Y2Pt2Te5 (Pna2_1, no. 33), without spin polarization by r2SCAN+rVV10 → calculated minimum vertical gap between the valence and conduction bands 0.59 eV
Li4MnTe3 (P-3m1, no. 164) by HSE06+D3 → calculated minimum vertical gap between the valence and conduction bands 2.33 eV, crystallographic density Dx 4.24 g/cm³, E_hull (compound itself excluded from the hull) 50 meV per atom
HoCu2O4 (C2/c) by HSE06 (remark: 4f levels left out) → calculated minimum vertical gap between the valence and conduction bands 2.15 eV
InWN3 (Cmme, no. 67) by r2SCANh → calculated minimum vertical gap between the valence and conduction bands 1.96 eV, crystallographic density Dx 5.83 g/cm³, E_hull (compound itself excluded from the hull) 150 meV per atom
BaYCuFeO5 (I4/mmm) by r2SCAN+U → calculated minimum vertical gap between the valence and conduction bands 1.61 eV
MnZr3N5 (P2/m) by r2SCAN+rVV10 → calculated minimum vertical gap between the valence and conduction bands 1.32 eV
YSbS3 (Pnma, no. 62), without spin polarization by r2SCAN+rVV10 → calculated minimum vertical gap between the valence and conduction bands 1.03 eV
Sc2Be2C2S (R-3m, no. 166) by HSE06 → calculated minimum vertical gap between the valence and conduction bands 2.19 eV
Bi2SiS5 (P-1) by HSE06+D3 → calculated minimum vertical gap between the valence and conduction bands 2.40 eV, crystallographic density Dx 5.55 g/cm³
GaMoO3 (R-3) by HSE06 → calculated minimum vertical gap between the valence and conduction bands 3.41 eV, crystallographic density Dx 6.75 g/cm³
KCrTe2 (Fd-3m, no. 227) by HSE06 → calculated minimum vertical gap between the valence and conduction bands 1.05 eV
Li5NbO4 (P6_3/mmc, no. 194) by r2SCAN → calculated minimum vertical gap between the valence and conduction bands 1.00 eV
Bi12NiO20 (I23, no. 197) by HSE06 → calculated minimum vertical gap between the valence and conduction bands 0.92 eV, crystallographic density Dx 9.01 g/cm³, E_hull (compound itself excluded from the hull) 57 meV per atom
CuAuCrO5 (I4/mmm) by r2SCAN+U → calculated minimum vertical gap between the valence and conduction bands 0.28 eV
Li3B4O6N (Cc, no. 9) by HSE06 → calculated minimum vertical gap between the valence and conduction bands 9.50 eV
Y3AlN4 (I4/mmm, no. 139) by r2SCAN → calculated minimum vertical gap between the valence and conduction bands 0.84 eV
Na2CrMoO4 (P2/m, no. 10) by r2SCAN+U → calculated minimum vertical gap between the valence and conduction bands 2.87 eV
Sr3V2MoGe3 (Pmmn, no. 59) by r2SCAN → calculated minimum vertical gap between the valence and conduction bands 0.33 eV
alpha-quartz SiO2 (P3221) by PBEsol → calculated minimum vertical gap between the valence and conduction bands 6.01 eV [measured: SiO2 (P42/mnm): optical gap = 8.75 eV (single crystal, 290 K, optical absorption threshold)]
4H-germanium by HSE06 → calculated minimum vertical gap between the valence and conduction bands 0.57 eV
KBaAlO3 (Cc) by r2SCAN → calculated minimum vertical gap between the valence and conduction bands 3.79 eV
Zn2GaSbN4 (Pna2_1, no. 33) by r2SCAN+rVV10 → calculated minimum vertical gap between the valence and conduction bands 1.04 eV
CaIrO3-type aluminum oxide by HSE06 → calculated minimum vertical gap between the valence and conduction bands 6.49 eV [measured: Al2O3 (α, R-3c): band gap = 8.8 eV (300 K)]
Ir2Si3Te3 (R-3) by HSE06 → calculated minimum vertical gap between the valence and conduction bands 1.75 eV
Li5MgMn2N3S (Pc, no. 7) by HSE06 → calculated minimum vertical gap between the valence and conduction bands 2.35 eV
YZrAsS5 (P2_1, no. 4) by r2SCAN+rVV10 → calculated minimum vertical gap between the valence and conduction bands 1.87 eV
Dy3CuSiS7 (P6_3, no. 173) by r2SCANh (remark: 4f levels left out) → calculated minimum vertical gap between the valence and conduction bands 2.89 eV
Ga(CO3)F (Pna2_1, no. 33) by r2SCAN+rVV10 → calculated minimum vertical gap between the valence and conduction bands 5.60 eV
Mg3Nb6O11 (P-3m1, no. 164) by HSE06 → calculated minimum vertical gap between the valence and conduction bands 1.69 eV
Hg5Ni3O8 (R-3m, no. 166) by r2SCAN → calculated minimum vertical gap between the valence and conduction bands 0.45 eV
La2Tc3O9 (P-3c1, no. 165) by r2SCANh → calculated minimum vertical gap between the valence and conduction bands 2.55 eV, crystallographic density Dx 6.60 g/cm³, E_hull (compound itself excluded from the hull) 30 meV per atom
AgNbO2(O2) (Pba2, no. 32) by r2SCAN → calculated minimum vertical gap between the valence and conduction bands 2.28 eV